Simulation summary

compound	symmetry	system	functional	remark	result	experimental value
LaPd2As2	P4/mmm	-	PBE+U	-	density of electronic states g(E) within roughly 0.2 eV on either side of the Fermi level 0.385 states/eV per atom	-
Sr2HfPbO6	Fm-3m	at 5 gigapascals	TPSS	-	computed band gap 2.90 eV	-
WMoS3Te	Imm2	-	PBE+D3(BJ)	-	a-axis length 3.235 angstrom; b-axis lattice constant 25.67 angstrom; c-axis length 5.558 angstrom; mass density 7.248 g cm⁻³; average nearest-neighbour interatomic distance 2.455 angstrom; d_min(Mo–first shell) 2.407 angstrom	-
MoReSe4	P-6m2	-	DFT-PBE	doubtful: it includes the strain energy of another functional's geometry	ΔEf -0.37 eV/atom	-
CdMgSSe	P3m1	+0.75% biaxial strain in the (0001) plane	DFT-PBE	-	ΔE vs. the undeformed cell 0.642 meV atom⁻¹; average in-plane stress (σxx + σyy)/2 (tensile > 0) 0.612 GPa	-
CoAgAl	I4mm	[001] axis strained uniaxially by -0.8%	RPBE	doubtful	density of electronic states g(E) within roughly 0.2 eV on either side of the Fermi level 0.484 states/eV per atom	-
tetragonal SrTiO3	I4/mcm	-	DFT-PBE	-	bulk elastic modulus 168 GPa	SrTiO3 (Pm-3m): bulk modulus = 174 GPa
Sn2GeSe6	P-31m	-	r2SCAN+D3(BJ)	-	ΔEf -0.34 eV/atom	-
HfTiSi4	Amm2	-1% uniaxial strain along [001]	DFT-PBE	-	a-axis length 3.627 angstrom; b-axis lattice constant 3.628 angstrom; c-axis length 14.02 angstrom; mass density 6.098 g cm⁻³; average nearest-neighbour interatomic distance 2.544 angstrom; d_min(Hf–first shell) 2.683 angstrom	-
LuCuF2Cl2	P4mm	-	HSEsol	-	computed direct band gap 3.698 eV	-
K2LiOs2O6	R-3	-	SevenNet-l3i5 (machine-learned potential)	-	volume per atom 14.1 Å³ per atom	-
CsKGe2Cl6	P4/mmm	-	DFT-PBE	doubtful: the result may have an error that comes from the set-up or the analysis	CBM effective mass 0.14 m0	-
WAs2	I4/mmm	-	PBE+D3(BJ)	doubtful: it relaxed to a cell whose proportions differ from the given one's by over 8%; without LO-TO splitting	top zone-centre optical mode 210 1/cm	-
YScGaN3	Imm2	at 5 GPa	GLLB-SC	-	computed band gap 2.57 eV	-
BaCaTi2O6	P4/mmm	-	SevenNet-l3i5 (machine-learned potential)	-	volume per atom 12.4 Å³ per atom	-
1T-Li2MnO2	-	[0001] axis strained uniaxially by +1.5%	SCAN	-	net spin moment 1.00 Bohr magnetons per atom	-
ordered CdSe0.5Te0.5	R3m	-	PET-MAD-S 1.6+D3(BJ) (machine-learned potential)	-	volume per atom 31.4 Å³ per atom	-
AgAuPb4	I422	-	MACE-MPA-0 (machine-learned potential)	-	ΔEf -0.04 eV/atom	-
coesite (SiO2)	-	-	PET-OMat-S (machine-learned potential)	-	volume per atom 11.9 Å³ per atom	volume = 12.71 Å³/atom (diffraction)
SnS	Pnma	-2.4% (010) biaxial strain, out-of-plane dimension fixed	DFT-PBE	doubtful: the k-points may have missed a band edge, or a crossing of bands	computed band gap 0.54 eV	unstrained SnS (orthorhombic, Pnma): band gap = 1.1 eV (approximate)
FeIr	R-3m	under biaxial strain of -1.5% in the (0001) plane	DFT-PBE	-	net spin moment 0.00 Bohr magnetons per atom	-
Ni3AgCu2Ge2	Pmm2	keeping the Ni3AgCu2Sn2 lattice	DFT-PBE	-	average nearest-neighbour interatomic distance 2.595 angstrom; mean distance between the germanium site and the 12 closest atoms 2.753 angstrom	-
Ba2SrSeO6	R-3	keeping the Ba2SrTeO6 lattice	DFT-PBEsol	without LO-TO splitting	top zone-centre optical mode 648 1/cm	-
BaAl2	P4/nmm	-	DFT-PBEsol	doubtful	c-axis length 7.951 angstrom	-